Computed values

We ran r2SCAN on ErLuO4 (Cm) (temperature: 300) and found that its maximum directional lattice thermal conductivity at 300 K from the Boltzmann transport equation with r2SCAN is 21.06 W m-1 K-1, its r2SCAN-BTE orientationally averaged lattice thermal conductivity at 300 K in the isotopically pure limit is 19.56 W m-1 K-1, its four-phonon (4ph) share of scattering among the phonons responsible for heat transport at 300 K from the Peierls–Boltzmann equation in r2SCAN is 3.0 %, its phonon mean free path at which the normalized cumulative κ_L reaches 0.5 (BTE with r2SCAN, T = 300 K) is 64.0 nm, its a-axis lattice thermal conductivity at 300 K (r2SCAN, phonon BTE) is 20.91 W m-1 K-1 and its lattice thermal conductivity along the b axis at 300 K (BTE, r2SCAN) is 20.32 W m-1 K-1. We ran r2SCAN on TaHfKRbON3 (Pbca) and found that its ρ_calc is 5.85 g/cc, its energy above the convex hull of competing phases is 65 meV atom⁻¹ and its energy of cohesion is 5.72 eV per atom. We ran r2SCAN on a (510) slab of zinc scandium nitride ZnSc12N13 (I4/m) and found that its surface formation energy is 1.29 J m-2. We ran r2SCAN on a (11-20)-oriented Co3Mn3Ge2As surface (P-62m) and found that its surface formation energy is 1.59 J m-2. We ran r2SCAN on the palladium telluride Pd2Te (Pnma) and found that its bulk modulus is 111 GPa. When NaBrO3 (P213) is calculated with r2SCAN+rVV10, the atomic volume is 14.4 Å³ per atom. Experimentally, NaBrO3 (P213) has a volume of 15.09 Å³/atom (diffraction). When K2SnSi3O9·H2O (P212121) is calculated with r2SCAN, averaged at 300 K, over all directions, the ⟨m_h*⟩ is 9.82 m_e. We ran r2SCAN+rVV10 on In6Cu3TlSiTe13 (P1) and found that its atomic volume is 33.2 Å³ per atom. When ordered Ge0.5Si0.5N (Pna21) is calculated with DD-r2SCANH with spin-orbit coupling, the bandgap difference (lowest direct − fundamental, DD-r2SCANH) is 0.30 eV. We ran r2SCAN, harmonic on Al2MgSiN4 (Pc) and found that its ω_max (r2SCAN) is 975 cm-1, its r2SCAN ω_min at q-points doubling the primitive cell (< 0 if imaginary) is 134 cm-1 and its band-edge frequency ratio f_upper/f_lower of the first phononic bandgap calculated with r2SCAN (1 if no gap exists) is 1.03. When the barium calcium vanadium oxide BaCaV2O7 (Pnma) is calculated with HSE06, the theoretical band-gap energy is 4.84 eV. When a (091)-oriented SnBrF surface (Pna21) is calculated with r2SCAN, the surface formation energy is 0.11 J m-2. When a (10-11) slab of titanium nitride Ti3N (P6322) is calculated with r2SCAN, the surface formation energy is 2.56 J m-2. We ran r2SCAN on LaB3O6 (C2/c) and found that its elastic shear modulus is 56 GPa and its E is 147 GPa. We ran r2SCAN+U on the lithium nickel iron oxide Li2NiFeO4 (P2/m) and found that its bulk modulus is 129 GPa. When Sc5As2Te4 (P2/m) (spin-orbit: if heavy) is calculated with Ziman's formula (on r2SCAN's electron-phonon coupling, with PBEsol's spin-orbit correction), the (1/ρ)(dρ/dT) of the phonon-limited resistivity at 300 K in r2SCAN with any SOC correction is 0.376 % per K. We ran r2SCAN+rVV10 on Li2ZnSnS4 (I-4) and found that its E_form is -1.05 eV per atom. When intermetallic YMnCo4 (F-43m) is calculated with phonons alone in PBEsol, with the spins held in order, at 300 K, the intrinsic (phonon-limited) resistivity ρ at 300 K is 20.90 μΩ-cm and the phonon-limited electron mean free path at 300 K is 17.5 nm. When Sc2O3 (R-3c) is calculated with DD-r2SCANH, the theoretical band-gap energy is 6.96 eV. In experiments on Sc2O3 (cubic, Ia-3), the band gap is 6.0 eV. When cubic ScN is calculated with Boltzmann equation in r2SCAN, the wave-like tunneling fraction of the lattice thermal conductivity at 300 K from the Boltzmann transport equation with r2SCAN is 0.46 %, the κ_L,max/κ_L,min at 300 K (r2SCAN, BTE) is 1.00, the lattice thermal conductivity along the least conductive direction at 300 K (BTE, r2SCAN) is 39.35 W m-1 K-1, the average relative linewidth ⟨Γ/ω⟩ at 300 K from the r2SCAN phonon Boltzmann equation is 1.26 % and the directionally averaged lattice contribution to the thermal conductivity at 300 K (DFT, r2SCAN) is 39.35 W m-1 K-1. In experiments on it, the thermal conductivity is 27.9 W/(m K) (cubic). When Y2CF2 (P-3m1) is calculated with GLLB-SC, the theoretical offset of the lowest direct bandgap above the fundamental bandgap with the GLLB-SC functional is 0.14 eV. We ran r2SCAN on a (110)-oriented MgCu2-type Mo2Hf surface and found that its surface formation energy is 2.94 J m-2. We ran HSE06 on MgPaCSb (P4/nmm) and found that its theoretical band-gap energy is 0.78 eV. When ZnPd3Se4 (P-43n) is calculated with r2SCAN, the theoretical band-gap energy is 0.00 eV. We ran PBEsol on La3Bi2Te3 (P4/nmm) and found that its phonon contribution to the resistivity at T = 300 K along the best-conducting axis, including spin-orbit effects is 16.20 μΩ-cm, its electrical resistivity anisotropy ratio (max/min) including spin-orbit coupling is 67.91, its ρ_ph(77 K) from Ziman's formula (SOC included) is 5.00 μΩ-cm, its phonon-limited temperature coefficient of resistivity α (300 K, SOC included) is 0.344 % per K, its Drude electron collision time at 300 K with spin-orbit effects included is 13.9 fs and its Drude plasma frequency ω_p from PBEsol with SOC is 3.82 eV. We ran r2SCAN on GdSiBO5 (P21/c) and found that its atomic volume is 10.8 Å³ per atom. When the lead yttrium nickel oxide PbY4Ni3O14 (R-3m) is calculated with r2SCAN+U, the E_form is -2.25 eV per atom. We ran r2SCAN+rVV10 on the (100) surface of spinel MgRh2O4 (Fd-3m) (remark: may be polar) and found that its surface formation energy is 2.14 J m-2. We ran r2SCAN on a (-111) slab of cadmium tin phosphide CdSnP8 (P-1) and found that its work function φ is 5.02 eV. We ran r2SCAN on a (100)-oriented Nb4SnTi4Pb2Ba4O24 surface (P-42m) and found that its surface formation energy is 0.87 J m-2. When the copper zinc oxide CuZn4O5 (I-4) (temperature: 300) is calculated with HSE06 (remark: without scattering by spins), the lattice thermal conductivity along the most conductive direction at 300 K from the Boltzmann transport equation with HSE06 is 6.25 W m-1 K-1, the average isotopically pure lattice thermal conductivity at 300 K (BTE, HSE06) is 6.26 W m-1 K-1, the phonon thermal conductivity along a at 300 K from the BTE with HSE06 force constants is 6.25 W m-1 K-1, the bb component of the lattice thermal conductivity tensor at 300 K (BTE with HSE06 force constants) is 6.25 W m-1 K-1 and the lattice part of the thermal conductivity parallel to c at 300 K (Boltzmann transport theory, HSE06 hybrid DFT) is 6.00 W m-1 K-1. When the lanthanum titanium tungsten oxide La8Ti3W13O51 (P3m1) is calculated with r2SCAN, the E_form is -2.83 eV per atom.